Simulation summary

1. Mg₂CaAs₂ (P3̄m1), -0.8% biaxial strain in the (0001) plane: PBEsol cell volume per atom 22.7 Å3/atom [lab value: unstrained Mg2CaAs2 (P-3m1): volume = 23.26 Å³/atom (diffraction)]